{"compound": "EuMg2Ge2", "space_group": "I4/mmm", "method": "DFT (PBEsol)", "net magnetic moment μ [Bohr magnetons per atom]": 1.40}
{"compound": "Sn4Cd2S3Te3", "space_group": "P3m1", "method": "DFT (PBEsol)", "cell volume per atom [A^3/atom]": 25.9}
{"compound": "NiAg₈", "space_group": "I4/mmm", "system": "+3% (001) biaxial strain, out-of-plane dimension fixed", "method": "DFT (r2SCAN)", "ΔE vs. the undeformed cell [meV per atom]": 19.17, "avg. in-plane stress (+ = tension) [GPa]": 5.704}
{"compound": "AlCoPtY₃Mg₃", "space_group": "P6̄", "method": "MACE-MPA-0 (machine-learned potential)", "K_0 [GPa]": 60}
{"compound": "BiTaNa₂O₆", "space_group": "R3", "method": "sX-LDA", "calculated minimum vertical band gap [eV]": 2.748}
{"compound": "Ga₃In₃N₂As₄", "space_group": "P3m1", "method": "PET-MAD-S 1.6 (machine-learned potential)", "remark": "without LO-TO splitting", "highest-frequency Γ mode without LO–TO splitting [cm^-1]": 580}
{"compound": "La₄O₃", "space_group": "I4/mmm", "system": "ε_biax = -1% in the (001) plane", "method": "DFT (PBEsol)", "density of electronic states g(E) within roughly 0.2 eV on either side of the Fermi level [states/eV per atom]": 0.632, "ΔE vs. the undeformed cell [meV per atom]": 2.464, "avg. in-plane stress (+ = tension) [GPa]": -2.238}
{"compound": "AlCo₂Si₂", "space_group": "P3̄m1", "system": "sheared by +1.12% between the [11̄00] and [112̄0] axes", "method": "MS-B86bl", "density of electronic states g(E) within roughly 0.2 eV on either side of the Fermi level [states/eV per atom]": 0.290}
{"compound": "IrFe₃Hf₄", "space_group": "P4/mmm", "method": "MACE-MPA-0 (machine-learned potential)", "C44 [GPa]": 67.87, "ν (Hill average)": 0.303, "polycrystalline longitudinal elastic wave velocity v_l [km/s]": 4.136, "v_t (polycrystal) [km/s]": 2.200, "elastic Debye temperature θ_D [K]": 290.9}
{"compound": "Sn₃MgN₄", "space_group": "I4/mmm", "method": "DFT (PBEsol)", "density of electronic states g(E) within roughly 0.2 eV on either side of the Fermi level [states/eV per atom]": 0.203}
{"compound": "VTi₃Te₆", "space_group": "R3̄", "method": "PET-OMat-S (machine-learned potential)", "remark": "without LO-TO splitting", "highest-frequency Γ mode without LO–TO splitting [cm^-1]": 257}
{"compound": "TeAs2", "space_group": "P-3m1", "system": "at 1 GPa", "method": "r2SCAN+D4", "cell volume per atom [A^3/atom]": 24.3}
{"compound": "VNb₃Se₁₀", "space_group": "Pm", "system": "ε_biax = +2% in the (001) plane", "method": "r2SCAN+D3(BJ)", "ΔE vs. the undeformed cell [meV per atom]": 5.865, "avg. in-plane stress (+ = tension) [GPa]": 1.829}
{"compound": "D019 Fe₃Ge", "space_group": "P6₃/mmc", "system": "under uniaxial strain of +2.4% in the [0001] direction, other dimensions fixed", "method": "r2SCAN-L", "density of electronic states g(E) within roughly 0.2 eV on either side of the Fermi level [states/eV per atom]": 0.531, "DOS spin polarization near E_F [%]": -19.72, "maximum local spin moment [Bohr magnetons]": 2.297, "observed": "unstrained Fe3Ge (hexagonal kagome, Mn3Sn type, P63/mmc): ordered moment 2 μB (for Fe)"}
{"compound": "Ti₂CaSrO₆", "space_group": "P4/mmm", "method": "DFT (r2SCAN)", "E_f [eV per atom]": -3.46}
{"compound": "PbPtSr", "space_group": "P6₃/mmc", "method": "WC", "remark": "doubtful: it includes the strain energy of another functional's geometry", "relative total energy (P213 phase taken as zero) [meV per atom]": -53.51}